Relaxed structures from a DFT study of Sb on Mo's site in MoTe2 (P63/mmc)

They can include metastable forms and reference structures, such as a clean host or a free molecule. Learned potentials proposed many of the starting structures, and made any amorphous part.

A periodic cell (Mo17SbTe36, charge +1, atomic moments summing to 1.6 μB), relaxed in r2SCAN+rVV10:
54
Lattice="10.6266 0 0 5.3133 9.2029 0 0 0 14.1809" pbc="T T T"
Te 10.502 4.335 1.649
Te 1.91 0.798 1.65
Te 5.282 0.994 1.676
Te 8.873 7.176 1.667
Te 12.351 7.157 1.688
Te 3.5 4.071 1.764
Te 7.06 4.072 1.766
Te 5.284 7.133 1.758
Te 8.794 0.981 1.888
Mo 3.599 1.987 3.549
Mo 6.919 2.012 3.548
Mo 5.3 5.101 3.55
Mo 7.152 8.025 3.549
Mo 14.071 8.048 3.548
Mo 10.598 8.179 3.55
Sb 11.248 2.413 3.551
Mo 12.368 5.191 3.55
Mo 8.766 5.258 3.552
Te 8.797 0.983 5.203
Te 3.499 4.07 5.336
Te 7.06 4.07 5.333
Te 5.283 7.132 5.34
Te 1.915 0.796 5.449
Te 5.283 0.994 5.422
Te 8.873 7.177 5.434
Te 12.353 7.158 5.411
Te 10.502 4.332 5.455
Te 7.078 2.034 8.845
Te 10.613 2.037 8.843
Te 5.298 5.104 8.846
Te 14.158 8.179 8.844
Te 3.53 2.04 8.852
Te 8.839 5.104 8.856
Te 12.388 5.106 8.852
Te 7.067 8.17 8.857
Te 10.617 8.175 8.857
Mo 1.759 1.022 10.641
Mo 5.309 1.024 10.642
Mo 8.849 1.02 10.642
Mo 3.534 4.087 10.642
Mo 7.071 4.08 10.641
Mo 10.619 4.084 10.642
Mo 5.298 7.152 10.642
Mo 8.846 7.155 10.641
Mo 12.395 7.156 10.643
Te 3.529 2.04 12.432
Te 7.078 2.034 12.44
Te 10.613 2.038 12.44
Te 5.3 5.103 12.437
Te 8.837 5.103 12.424
Te 12.388 5.105 12.432
Te 7.067 8.171 12.427
Te 10.617 8.174 12.427
Te 14.157 8.179 12.439

A periodic cell (Mo17SbTe36, charge -1), relaxed in r2SCAN+rVV10:
54
Lattice="10.6266 0 0 5.3133 9.2029 0 0 0 14.1809" pbc="T T T"
Te 1.975 0.817 1.568
Te 10.55 4.375 1.572
Te 5.363 1.021 1.698
Te 3.508 4.074 1.742
Te 8.909 7.192 1.7
Te 12.418 7.209 1.712
Te 7.082 4.077 1.786
Te 5.298 7.156 1.786
Te 8.932 1.065 2.051
Sb 11.231 2.397 3.441
Mo 3.617 1.982 3.518
Mo 5.289 5.093 3.542
Mo 8.83 5.229 3.527
Mo 12.367 5.2 3.518
Mo 7.169 8.091 3.525
Mo 6.969 2.026 3.597
Mo 14.105 8.091 3.603
Mo 10.649 8.206 3.551
Te 3.493 4.066 5.309
Te 7.083 4.107 5.321
Te 5.329 7.138 5.325
Te 1.897 0.834 5.393
Te 5.299 1.014 5.423
Te 10.522 4.286 5.399
Te 8.899 7.185 5.368
Te 12.377 7.151 5.41
Te 8.706 0.932 5.478
Te 3.542 2.047 8.836
Te 7.084 2.048 8.827
Te 10.63 2.046 8.831
Te 5.314 5.112 8.832
Te 8.854 5.114 8.842
Te 12.397 5.112 8.836
Te 7.083 8.176 8.842
Te 10.626 8.183 8.84
Te 14.173 8.18 8.823
Mo 1.777 1.025 10.632
Mo 5.321 1.033 10.63
Mo 8.857 1.025 10.619
Mo 3.547 4.095 10.627
Mo 7.085 4.088 10.632
Mo 10.631 4.095 10.633
Mo 5.311 7.159 10.633
Mo 8.86 7.162 10.634
Mo 12.409 7.165 10.627
Te 3.545 2.049 12.421
Te 7.095 2.041 12.429
Te 10.623 2.043 12.424
Te 5.313 5.111 12.43
Te 8.849 5.112 12.419
Te 12.405 5.117 12.419
Te 7.081 8.176 12.421
Te 10.633 8.183 12.42
Te 14.169 8.191 12.427

A periodic cell (Mo17SbTe36, atomic moments summing to 0.9 μB), relaxed in r2SCAN+rVV10:
54
Lattice="10.6266 0 0 5.3133 9.2029 0 0 0 14.1809" pbc="T T T"
Te 1.925 0.821 1.661
Te 5.305 0.992 1.684
Te 10.542 4.318 1.658
Te 8.884 7.169 1.663
Te 12.376 7.152 1.7
Te 8.792 0.964 1.797
Te 3.509 4.056 1.766
Te 7.083 4.06 1.771
Te 5.297 7.136 1.764
Mo 3.619 1.982 3.545
Mo 6.951 1.987 3.544
Sb 11.037 2.28 3.545
Mo 5.311 5.094 3.545
Mo 12.388 5.178 3.545
Mo 8.793 5.255 3.547
Mo 7.172 8.026 3.543
Mo 14.084 8.068 3.546
Mo 10.605 8.17 3.545
Te 8.791 0.964 5.293
Te 3.509 4.055 5.324
Te 7.083 4.059 5.318
Te 5.298 7.135 5.327
Te 1.929 0.82 5.426
Te 5.306 0.992 5.406
Te 10.542 4.314 5.435
Te 8.883 7.169 5.428
Te 12.376 7.151 5.391
Te 3.532 2.027 8.843
Te 7.079 2.022 8.837
Te 10.617 2.025 8.84
Te 5.302 5.092 8.84
Te 8.843 5.092 8.846
Te 12.39 5.092 8.842
Te 7.07 8.159 8.849
Te 10.618 8.163 8.85
Te 14.16 8.164 8.837
Mo 1.766 1.007 10.636
Mo 5.31 1.013 10.636
Mo 8.848 1.005 10.636
Mo 3.535 4.073 10.636
Mo 7.075 4.068 10.634
Mo 10.622 4.076 10.636
Mo 5.302 7.14 10.637
Mo 8.847 7.142 10.636
Mo 12.398 7.141 10.636
Te 3.532 2.027 12.429
Te 7.079 2.023 12.435
Te 10.616 2.026 12.432
Te 5.303 5.091 12.432
Te 8.841 5.091 12.422
Te 12.39 5.093 12.428
Te 7.071 8.16 12.425
Te 10.619 8.162 12.422
Te 14.159 8.164 12.435

A periodic cell (Mo17SbTe36, charge +1, net moment 2 μB), relaxed in HSE06:
54
Lattice="10.6266 0 0 5.3133 9.2029 0 0 0 14.1809" pbc="T T T"
Te 1.993 0.785 1.622
Te 10.535 4.411 1.619
Te 5.348 1.004 1.711
Te 8.918 7.2 1.665
Te 12.396 7.207 1.722
Te 3.539 4.091 1.782
Te 7.082 4.064 1.794
Te 5.288 7.156 1.79
Te 8.922 1.056 2.106
Sb 11.323 2.455 3.441
Mo 3.638 1.993 3.529
Mo 5.332 5.117 3.547
Mo 12.395 5.219 3.529
Mo 8.783 5.279 3.53
Mo 7.183 8.027 3.528
Mo 6.935 2.025 3.602
Mo 14.09 8.055 3.604
Mo 10.625 8.192 3.556
Te 8.719 0.938 5.339
Te 3.525 4.083 5.285
Te 7.083 4.101 5.322
Te 5.325 7.136 5.327
Te 1.903 0.812 5.359
Te 5.27 0.994 5.422
Te 10.512 4.312 5.366
Te 12.348 7.142 5.411
Te 8.89 7.184 5.409
Te 3.539 2.045 8.859
Te 7.087 2.042 8.854
Te 10.628 2.046 8.856
Te 5.31 5.11 8.854
Te 8.854 5.11 8.863
Te 12.397 5.11 8.858
Te 7.08 8.18 8.864
Te 10.626 8.181 8.86
Te 14.169 8.184 8.853
Mo 1.773 1.029 10.631
Mo 5.319 1.029 10.625
Mo 8.863 1.028 10.624
Mo 3.547 4.094 10.626
Mo 7.083 4.09 10.626
Mo 10.632 4.091 10.631
Mo 5.312 7.158 10.627
Mo 8.86 7.163 10.629
Mo 12.405 7.164 10.625
Te 3.545 2.047 12.396
Te 7.09 2.041 12.398
Te 10.623 2.043 12.402
Te 5.311 5.11 12.4
Te 8.848 5.11 12.392
Te 12.402 5.115 12.395
Te 7.079 8.177 12.393
Te 10.63 8.182 12.393
Te 14.168 8.187 12.397

A periodic cell (Mo17SbTe36, net moment 1 μB), relaxed in HSE06:
54
Lattice="10.6266 0 0 5.3133 9.2029 0 0 0 14.1809" pbc="T T T"
Te 2.023 0.792 1.572
Te 10.553 4.432 1.575
Te 8.925 7.204 1.649
Te 5.376 1.013 1.731
Te 12.417 7.227 1.743
Te 3.546 4.095 1.765
Te 7.091 4.056 1.815
Te 5.284 7.171 1.813
Te 8.948 1.073 2.115
Sb 11.29 2.433 3.358
Mo 3.637 2.005 3.512
Mo 5.325 5.115 3.548
Mo 12.402 5.21 3.51
Mo 8.802 5.291 3.514
Mo 7.203 8.037 3.512
Mo 6.962 2.015 3.628
Mo 14.093 8.087 3.633
Mo 10.621 8.19 3.556
Te 1.876 0.838 5.316
Te 3.521 4.081 5.276
Te 7.097 4.109 5.315
Te 10.517 4.27 5.323
Te 5.337 7.147 5.321
Te 5.268 1.001 5.411
Te 12.351 7.132 5.4
Te 8.892 7.184 5.402
Te 8.68 0.917 5.476
Te 3.545 2.049 8.861
Te 7.088 2.052 8.854
Te 10.636 2.05 8.857
Te 5.318 5.115 8.857
Te 8.862 5.115 8.867
Te 12.402 5.113 8.861
Te 7.088 8.184 8.867
Te 10.631 8.186 8.861
Te 14.176 8.182 8.852
Mo 1.781 1.032 10.636
Mo 5.325 1.034 10.63
Mo 8.866 1.031 10.62
Mo 3.554 4.099 10.63
Mo 7.089 4.095 10.633
Mo 10.638 4.096 10.636
Mo 5.319 7.16 10.633
Mo 8.867 7.167 10.635
Mo 12.411 7.168 10.628
Te 7.098 2.044 12.402
Te 10.627 2.046 12.403
Te 3.552 2.051 12.401
Te 5.318 5.114 12.408
Te 8.855 5.114 12.398
Te 12.41 5.12 12.399
Te 7.085 8.18 12.399
Te 10.639 8.187 12.399
Te 14.174 8.192 12.4

A periodic cell (Mo17SbTe36, charge -1), relaxed in HSE06:
54
Lattice="10.6266 0 0 5.3133 9.2029 0 0 0 14.1809" pbc="T T T"
Te 1.926 0.819 1.678
Te 5.295 1.003 1.706
Te 10.526 4.337 1.678
Te 8.879 7.18 1.744
Te 12.366 7.162 1.723
Te 8.78 0.976 1.848
Te 3.471 4.053 1.8
Te 7.061 4.08 1.808
Te 5.289 7.13 1.803
Mo 3.596 1.971 3.549
Mo 6.934 2.004 3.547
Sb 11.047 2.297 3.548
Mo 5.268 5.081 3.549
Mo 12.349 5.188 3.549
Mo 7.134 8.078 3.548
Mo 14.076 8.071 3.55
Mo 10.624 8.196 3.549
Mo 8.805 5.217 3.551
Te 8.784 0.977 5.244
Te 3.471 4.053 5.298
Te 7.06 4.078 5.289
Te 5.29 7.13 5.296
Te 1.93 0.819 5.417
Te 5.296 1.003 5.391
Te 10.526 4.333 5.424
Te 8.879 7.18 5.354
Te 12.367 7.162 5.376
Te 3.535 2.041 8.871
Te 7.08 2.036 8.864
Te 10.618 2.04 8.871
Te 5.304 5.106 8.868
Te 8.844 5.107 8.871
Te 12.39 5.108 8.87
Te 7.072 8.172 8.872
Te 10.619 8.178 8.873
Te 14.161 8.18 8.862
Mo 1.77 1.019 10.642
Mo 5.312 1.026 10.644
Mo 8.849 1.02 10.643
Mo 3.537 4.088 10.642
Mo 7.079 4.083 10.642
Mo 10.622 4.094 10.643
Mo 5.304 7.157 10.643
Mo 8.849 7.156 10.642
Mo 12.399 7.158 10.641
Te 3.533 2.041 12.415
Te 7.081 2.037 12.422
Te 10.618 2.04 12.414
Te 5.304 5.106 12.416
Te 8.842 5.108 12.412
Te 12.392 5.11 12.413
Te 7.074 8.174 12.414
Te 10.62 8.175 12.411
Te 14.16 8.179 12.421

A periodic cell (Mo17SbTe36, charge -2, net moment 1 μB), relaxed in HSE06 with forces of up to 0.13 eV/Å left:
54
Lattice="10.6266 0 0 5.3133 9.2029 0 0 0 14.1809" pbc="T T T"
Te 1.941 0.839 1.626
Te 10.568 4.317 1.622
Te 5.294 0.993 1.699
Te 12.369 7.143 1.717
Te 8.9 7.176 1.719
Te 8.757 0.948 1.804
Te 3.493 4.049 1.809
Te 7.093 4.068 1.815
Te 5.308 7.143 1.812
Mo 3.599 1.959 3.544
Mo 6.93 1.976 3.543
Sb 10.991 2.255 3.545
Mo 5.287 5.078 3.545
Mo 8.852 5.233 3.545
Mo 12.353 5.17 3.546
Mo 7.188 8.082 3.546
Mo 14.059 8.061 3.547
Mo 10.647 8.195 3.545
Te 8.757 0.948 5.286
Te 3.493 4.048 5.282
Te 7.093 4.067 5.272
Te 5.308 7.141 5.281
Te 5.295 0.992 5.389
Te 12.368 7.141 5.375
Te 8.902 7.174 5.372
Te 1.945 0.839 5.461
Te 10.566 4.313 5.471
Te 3.537 2.028 8.864
Te 7.078 2.023 8.858
Te 10.617 2.026 8.864
Te 5.305 5.094 8.858
Te 8.842 5.094 8.864
Te 12.391 5.093 8.861
Te 7.072 8.156 8.861
Te 10.617 8.165 8.864
Te 14.161 8.165 8.854
Mo 1.77 1.003 10.635
Mo 5.311 1.012 10.64
Mo 8.848 1.006 10.636
Mo 3.539 4.076 10.636
Mo 7.078 4.07 10.635
Mo 10.621 4.081 10.637
Mo 5.305 7.142 10.637
Mo 8.846 7.142 10.636
Mo 12.398 7.142 10.632
Te 3.532 2.027 12.41
Te 7.08 2.023 12.418
Te 10.618 2.026 12.408
Te 5.306 5.093 12.414
Te 8.84 5.094 12.409
Te 12.393 5.096 12.408
Te 7.073 8.158 12.41
Te 10.62 8.159 12.407
Te 14.159 8.164 12.414

A periodic cell (Mo17SbTe36, charge -3), relaxed in HSE06:
54
Lattice="10.6266 0 0 5.3133 9.2029 0 0 0 14.1809" pbc="T T T"
Te 8.67 0.904 1.645
Te 1.929 0.917 1.69
Te 5.325 0.994 1.703
Te 10.625 4.255 1.703
Te 12.391 7.175 1.722
Te 3.505 4.057 1.81
Te 7.095 4.079 1.802
Te 5.316 7.146 1.804
Te 8.879 7.162 1.759
Mo 3.662 1.969 3.545
Mo 6.967 2.01 3.54
Sb 10.6 1.993 3.546
Mo 5.298 5.086 3.544
Mo 8.854 5.183 3.544
Mo 12.393 5.225 3.544
Mo 7.146 8.117 3.544
Mo 14.104 8.085 3.549
Mo 10.65 8.194 3.545
Te 3.505 4.057 5.279
Te 7.096 4.076 5.282
Te 5.318 7.143 5.29
Te 8.88 7.161 5.33
Te 1.934 0.914 5.397
Te 8.669 0.905 5.444
Te 5.332 0.993 5.383
Te 10.625 4.25 5.388
Te 12.388 7.168 5.37
Te 5.312 5.1 8.849
Te 3.543 2.032 8.862
Te 7.083 2.033 8.864
Te 10.626 2.034 8.86
Te 8.852 5.099 8.859
Te 12.396 5.097 8.861
Te 7.079 8.159 8.859
Te 10.623 8.171 8.863
Te 14.172 8.168 8.856
Mo 1.776 1.008 10.633
Mo 5.314 1.016 10.642
Mo 8.86 1.01 10.636
Mo 3.55 4.081 10.636
Mo 7.08 4.085 10.635
Mo 10.626 4.085 10.64
Mo 5.313 7.138 10.637
Mo 8.855 7.144 10.636
Mo 12.405 7.148 10.631
Te 3.538 2.031 12.415
Te 7.088 2.033 12.414
Te 10.628 2.03 12.413
Te 5.313 5.098 12.424
Te 8.847 5.099 12.416
Te 12.4 5.101 12.409
Te 7.081 8.163 12.411
Te 10.628 8.162 12.41
Te 14.17 8.165 12.411

A periodic cell (Mo17SbTe36, charge +1, net moment 4 μB), relaxed in HSE06:
54
Lattice="10.6266 0 0 5.3133 9.2029 0 0 0 14.1809" pbc="T T T"
Te 1.962 0.825 1.673
Te 5.32 0.999 1.673
Te 10.565 4.364 1.666
Te 8.922 7.203 1.687
Te 12.384 7.194 1.684
Te 8.741 0.957 1.837
Te 3.51 4.075 1.809
Te 7.094 4.088 1.796
Te 5.322 7.144 1.786
Mo 3.656 1.974 3.547
Mo 6.926 2.018 3.545
Mo 5.305 5.099 3.547
Mo 8.813 5.282 3.546
Mo 12.397 5.258 3.548
Mo 14.093 8.049 3.547
Mo 7.182 8.052 3.547
Mo 10.674 8.221 3.546
Sb 11.072 2.321 3.554
Te 8.743 0.96 5.252
Te 3.511 4.074 5.285
Te 7.095 4.087 5.296
Te 5.321 7.143 5.308
Te 1.968 0.823 5.424
Te 5.323 0.998 5.419
Te 10.564 4.366 5.431
Te 8.924 7.201 5.406
Te 12.386 7.195 5.41
Te 3.547 2.049 8.866
Te 7.092 2.046 8.862
Te 10.63 2.047 8.859
Te 5.314 5.112 8.857
Te 8.855 5.114 8.868
Te 12.404 5.116 8.864
Te 7.084 8.178 8.868
Te 10.633 8.186 8.866
Te 14.176 8.187 8.861
Mo 1.776 1.03 10.632
Mo 5.325 1.031 10.634
Mo 8.868 1.031 10.633
Mo 3.553 4.098 10.633
Mo 7.086 4.095 10.633
Mo 10.635 4.094 10.632
Mo 5.318 7.157 10.633
Mo 8.865 7.165 10.632
Mo 12.41 7.167 10.632
Te 3.546 2.048 12.401
Te 7.093 2.046 12.405
Te 10.631 2.047 12.405
Te 5.314 5.112 12.408
Te 8.854 5.113 12.397
Te 12.404 5.116 12.399
Te 7.085 8.179 12.398
Te 10.634 8.183 12.399
Te 14.175 8.186 12.403

A periodic cell (Mo17SbTe36, charge +1, net moment 2 μB), relaxed in HSE06:
54
Lattice="10.6266 0 0 5.3133 9.2029 0 0 0 14.1809" pbc="T T T"
Te 1.947 0.798 1.681
Te 5.306 1.001 1.689
Te 10.519 4.366 1.675
Te 8.902 7.192 1.664
Te 12.367 7.168 1.702
Te 3.532 4.086 1.794
Te 7.086 4.085 1.785
Te 5.309 7.147 1.779
Te 8.824 0.995 1.918
Mo 3.634 1.986 3.545
Mo 6.937 2.013 3.542
Sb 11.315 2.453 3.548
Mo 5.333 5.119 3.545
Mo 12.384 5.214 3.546
Mo 8.792 5.294 3.548
Mo 7.2 8.028 3.544
Mo 14.082 8.059 3.543
Mo 10.615 8.189 3.545
Te 8.832 1 5.157
Te 3.532 4.085 5.297
Te 7.086 4.082 5.305
Te 5.309 7.148 5.311
Te 1.954 0.796 5.412
Te 5.308 1.001 5.399
Te 10.52 4.365 5.421
Te 8.903 7.194 5.428
Te 12.37 7.171 5.387
Te 3.542 2.046 8.865
Te 7.09 2.041 8.861
Te 10.626 2.044 8.86
Te 5.31 5.11 8.861
Te 8.853 5.109 8.871
Te 12.399 5.112 8.865
Te 7.078 8.179 8.872
Te 10.629 8.183 8.871
Te 14.169 8.185 8.861
Mo 1.773 1.03 10.635
Mo 5.32 1.03 10.635
Mo 8.863 1.028 10.635
Mo 3.546 4.094 10.635
Mo 7.082 4.089 10.634
Mo 10.633 4.091 10.635
Mo 5.31 7.158 10.635
Mo 8.86 7.163 10.635
Mo 12.406 7.162 10.635
Te 3.541 2.046 12.405
Te 7.089 2.042 12.409
Te 10.626 2.045 12.409
Te 5.31 5.11 12.408
Te 8.851 5.109 12.397
Te 12.399 5.112 12.404
Te 7.08 8.18 12.399
Te 10.629 8.182 12.399
Te 14.169 8.185 12.408

A periodic cell (Mo17SbTe36, charge -1, net moment 2 μB), relaxed in HSE06:
54
Lattice="10.6266 0 0 5.3133 9.2029 0 0 0 14.1809" pbc="T T T"
Te 1.941 0.84 1.655
Te 5.304 1.003 1.703
Te 10.556 4.342 1.651
Te 8.895 7.191 1.667
Te 12.372 7.17 1.719
Te 8.766 0.967 1.789
Te 3.512 4.075 1.806
Te 7.095 4.071 1.801
Te 5.3 7.164 1.797
Mo 3.618 1.986 3.542
Mo 6.95 1.988 3.54
Sb 11.049 2.304 3.543
Mo 5.313 5.109 3.542
Mo 12.378 5.201 3.543
Mo 8.806 5.29 3.542
Mo 7.198 8.044 3.543
Mo 14.068 8.092 3.544
Mo 10.619 8.193 3.542
Te 8.767 0.968 5.293
Te 3.513 4.074 5.279
Te 7.095 4.069 5.281
Te 5.3 7.163 5.289
Te 1.944 0.84 5.429
Te 5.306 1.003 5.38
Te 10.555 4.34 5.437
Te 8.897 7.189 5.417
Te 12.371 7.168 5.367
Te 3.536 2.042 8.86
Te 7.078 2.037 8.855
Te 10.618 2.04 8.86
Te 5.304 5.107 8.856
Te 8.844 5.107 8.862
Te 12.392 5.108 8.858
Te 7.071 8.173 8.863
Te 10.619 8.179 8.863
Te 14.161 8.179 8.853
Mo 1.769 1.021 10.632
Mo 5.311 1.026 10.634
Mo 8.85 1.02 10.632
Mo 3.538 4.089 10.632
Mo 7.077 4.085 10.631
Mo 10.623 4.093 10.632
Mo 5.304 7.155 10.633
Mo 8.849 7.156 10.632
Mo 12.399 7.157 10.63
Te 3.534 2.041 12.405
Te 7.08 2.038 12.411
Te 10.618 2.04 12.404
Te 5.304 5.106 12.407
Te 8.842 5.106 12.4
Te 12.393 5.109 12.403
Te 7.073 8.173 12.402
Te 10.621 8.175 12.401
Te 14.159 8.178 12.409

A periodic cell (Mo17SbTe36, net moment 1 μB), relaxed in HSE06:
54
Lattice="10.6266 0 0 5.3133 9.2029 0 0 0 14.1809" pbc="T T T"
Te 1.957 0.816 1.642
Te 10.546 4.364 1.637
Te 5.306 1 1.697
Te 8.908 7.195 1.679
Te 12.371 7.173 1.709
Te 3.526 4.084 1.81
Te 7.095 4.083 1.796
Te 5.313 7.157 1.792
Te 8.796 0.981 1.886
Mo 3.622 1.984 3.547
Mo 6.94 2.013 3.549
Sb 11.237 2.409 3.545
Mo 5.327 5.115 3.549
Mo 12.381 5.209 3.548
Mo 8.805 5.283 3.547
Mo 7.196 8.044 3.549
Mo 14.082 8.065 3.55
Mo 10.639 8.2 3.548
Te 8.793 0.981 5.215
Te 3.526 4.082 5.286
Te 7.096 4.083 5.3
Te 5.313 7.155 5.306
Te 5.304 0.999 5.398
Te 8.908 7.192 5.416
Te 12.37 7.17 5.388
Te 1.958 0.817 5.452
Te 10.545 4.359 5.457
Te 3.545 2.047 8.863
Te 7.089 2.043 8.859
Te 10.628 2.046 8.858
Te 5.312 5.111 8.855
Te 8.851 5.112 8.866
Te 12.401 5.113 8.861
Te 7.08 8.177 8.866
Te 10.629 8.184 8.862
Te 14.171 8.186 8.857
Mo 1.775 1.029 10.632
Mo 5.321 1.029 10.633
Mo 8.865 1.029 10.631
Mo 3.55 4.096 10.632
Mo 7.083 4.092 10.631
Mo 10.633 4.094 10.632
Mo 5.313 7.157 10.632
Mo 8.861 7.163 10.631
Mo 12.406 7.165 10.63
Te 3.544 2.047 12.402
Te 7.09 2.043 12.405
Te 10.628 2.046 12.405
Te 5.312 5.111 12.409
Te 8.851 5.111 12.397
Te 12.402 5.114 12.4
Te 7.081 8.177 12.397
Te 10.631 8.181 12.4
Te 14.17 8.185 12.404

A periodic cell (Mo17SbTe36, charge +1, net moment 2 μB), relaxed in DD-RSH-CAM:
54
Lattice="10.6266 0 0 5.3133 9.2029 0 0 0 14.1809" pbc="T T T"
Te 1.995 0.785 1.606
Te 10.536 4.413 1.604
Te 5.349 1.004 1.703
Te 8.919 7.201 1.658
Te 12.396 7.209 1.714
Te 3.537 4.09 1.78
Te 7.083 4.062 1.79
Te 5.287 7.158 1.786
Te 8.92 1.055 2.097
Sb 11.32 2.453 3.441
Mo 3.639 1.988 3.529
Mo 5.334 5.118 3.547
Mo 12.391 5.222 3.528
Mo 8.786 5.28 3.53
Mo 7.186 8.029 3.527
Mo 6.933 2.023 3.604
Mo 14.087 8.054 3.606
Mo 10.627 8.193 3.556
Te 8.719 0.938 5.348
Te 3.522 4.082 5.285
Te 7.085 4.101 5.327
Te 5.325 7.138 5.331
Te 1.907 0.811 5.375
Te 5.27 0.993 5.431
Te 10.513 4.315 5.382
Te 12.348 7.142 5.421
Te 8.891 7.184 5.416
Te 7.088 2.042 8.849
Te 5.31 5.11 8.849
Te 14.169 8.185 8.848
Te 3.538 2.046 8.854
Te 10.627 2.045 8.851
Te 8.854 5.109 8.86
Te 12.396 5.109 8.854
Te 7.079 8.179 8.861
Te 10.625 8.181 8.857
Mo 1.772 1.03 10.63
Mo 5.32 1.03 10.624
Mo 8.863 1.028 10.623
Mo 3.548 4.095 10.626
Mo 7.083 4.09 10.626
Mo 10.632 4.091 10.631
Mo 5.312 7.158 10.627
Mo 8.86 7.163 10.628
Mo 12.406 7.164 10.624
Te 3.544 2.047 12.4
Te 7.09 2.04 12.403
Te 10.622 2.043 12.407
Te 5.311 5.11 12.405
Te 8.848 5.109 12.395
Te 12.402 5.114 12.399
Te 7.078 8.177 12.397
Te 10.631 8.182 12.396
Te 14.168 8.187 12.402

A periodic cell (Mo17SbTe36, net moment 1 μB), relaxed in DD-RSH-CAM:
54
Lattice="10.6266 0 0 5.3133 9.2029 0 0 0 14.1809" pbc="T T T"
Te 2.024 0.791 1.558
Te 10.553 4.434 1.562
Te 8.925 7.205 1.642
Te 5.376 1.012 1.722
Te 12.417 7.227 1.735
Te 3.542 4.092 1.765
Te 7.091 4.056 1.81
Te 5.284 7.172 1.808
Te 8.945 1.072 2.105
Sb 11.289 2.432 3.362
Mo 3.638 1.998 3.513
Mo 5.325 5.115 3.547
Mo 12.397 5.213 3.511
Mo 8.804 5.292 3.514
Mo 7.205 8.039 3.512
Mo 6.959 2.013 3.626
Mo 14.09 8.086 3.632
Mo 10.622 8.191 3.556
Te 1.882 0.835 5.333
Te 3.519 4.08 5.277
Te 7.097 4.108 5.319
Te 10.517 4.276 5.339
Te 5.337 7.148 5.325
Te 5.27 1 5.42
Te 12.351 7.134 5.408
Te 8.893 7.184 5.409
Te 8.688 0.921 5.475
Te 14.176 8.182 8.848
Te 3.545 2.049 8.857
Te 7.088 2.052 8.85
Te 10.636 2.05 8.853
Te 5.317 5.115 8.853
Te 8.862 5.115 8.863
Te 12.402 5.113 8.857
Te 7.088 8.183 8.864
Te 10.63 8.186 8.858
Mo 1.781 1.032 10.636
Mo 5.325 1.035 10.63
Mo 8.866 1.031 10.62
Mo 3.555 4.099 10.63
Mo 7.089 4.095 10.633
Mo 10.638 4.096 10.636
Mo 5.319 7.16 10.633
Mo 8.867 7.167 10.636
Mo 12.411 7.169 10.628
Te 7.098 2.044 12.407
Te 10.627 2.046 12.408
Te 3.552 2.051 12.405
Te 5.317 5.114 12.412
Te 8.854 5.113 12.401
Te 12.41 5.12 12.402
Te 7.085 8.18 12.403
Te 10.639 8.187 12.403
Te 14.173 8.193 12.405

A periodic cell (Mo17SbTe36, charge -1), relaxed in DD-RSH-CAM:
54
Lattice="10.6266 0 0 5.3133 9.2029 0 0 0 14.1809" pbc="T T T"
Te 1.93 0.818 1.665
Te 5.297 1.002 1.697
Te 10.528 4.342 1.665
Te 8.878 7.18 1.74
Te 12.366 7.165 1.713
Te 8.78 0.977 1.842
Te 3.468 4.051 1.798
Te 7.06 4.08 1.804
Te 5.289 7.13 1.8
Mo 3.599 1.966 3.549
Mo 6.932 2.004 3.547
Sb 11.048 2.297 3.548
Mo 5.266 5.08 3.549
Mo 12.346 5.194 3.549
Mo 7.133 8.081 3.548
Mo 10.625 8.196 3.549
Mo 8.807 5.215 3.551
Mo 14.074 8.069 3.55
Te 8.784 0.977 5.25
Te 3.468 4.051 5.3
Te 7.06 4.078 5.292
Te 5.29 7.129 5.3
Te 1.934 0.818 5.43
Te 5.298 1.002 5.4
Te 10.527 4.337 5.437
Te 8.879 7.18 5.358
Te 12.367 7.164 5.385
Te 3.535 2.041 8.867
Te 7.08 2.035 8.86
Te 10.617 2.04 8.867
Te 5.304 5.106 8.864
Te 8.844 5.107 8.867
Te 12.389 5.107 8.866
Te 7.072 8.171 8.868
Te 10.618 8.178 8.87
Te 14.161 8.181 8.858
Mo 1.77 1.019 10.641
Mo 5.312 1.027 10.644
Mo 8.85 1.02 10.643
Mo 3.537 4.089 10.642
Mo 7.079 4.083 10.641
Mo 10.622 4.094 10.643
Mo 5.304 7.157 10.643
Mo 8.848 7.156 10.642
Mo 12.4 7.158 10.641
Te 3.532 2.04 12.419
Te 7.081 2.036 12.427
Te 10.617 2.04 12.418
Te 5.304 5.106 12.42
Te 8.841 5.108 12.416
Te 12.392 5.109 12.417
Te 7.073 8.174 12.418
Te 10.62 8.175 12.415
Te 14.159 8.18 12.425

A periodic cell (Mo17SbTe36, charge -2, net moment 1 μB), relaxed in DD-RSH-CAM with forces of up to 0.13 eV/Å left:
54
Lattice="10.6266 0 0 5.3133 9.2029 0 0 0 14.1809" pbc="T T T"
Te 1.944 0.837 1.615
Te 10.568 4.32 1.611
Te 5.295 0.992 1.69
Te 12.369 7.145 1.707
Te 8.902 7.177 1.71
Te 8.758 0.95 1.798
Te 3.489 4.047 1.807
Te 7.092 4.068 1.811
Te 5.308 7.142 1.808
Mo 3.601 1.954 3.544
Mo 6.927 1.974 3.543
Sb 10.992 2.255 3.545
Mo 5.285 5.077 3.545
Mo 8.853 5.236 3.545
Mo 12.349 5.175 3.546
Mo 7.193 8.082 3.545
Mo 14.056 8.061 3.548
Mo 10.648 8.195 3.545
Te 8.758 0.95 5.292
Te 3.489 4.047 5.284
Te 7.093 4.067 5.276
Te 5.308 7.141 5.285
Te 5.297 0.991 5.399
Te 12.369 7.142 5.385
Te 8.904 7.174 5.38
Te 1.948 0.837 5.472
Te 10.565 4.316 5.482
Te 14.161 8.166 8.85
Te 3.536 2.028 8.861
Te 7.078 2.022 8.854
Te 10.617 2.026 8.86
Te 5.305 5.094 8.854
Te 8.842 5.094 8.86
Te 12.39 5.092 8.857
Te 7.071 8.156 8.857
Te 10.617 8.165 8.861
Mo 1.77 1.002 10.634
Mo 5.311 1.013 10.64
Mo 8.848 1.006 10.636
Mo 3.539 4.076 10.636
Mo 7.077 4.07 10.635
Mo 10.621 4.081 10.637
Mo 5.305 7.142 10.637
Mo 8.846 7.142 10.636
Mo 12.398 7.142 10.631
Te 3.532 2.027 12.414
Te 7.081 2.023 12.422
Te 10.618 2.025 12.412
Te 5.306 5.093 12.418
Te 8.839 5.093 12.412
Te 12.393 5.096 12.412
Te 7.073 8.158 12.414
Te 10.62 8.158 12.411
Te 14.158 8.164 12.418
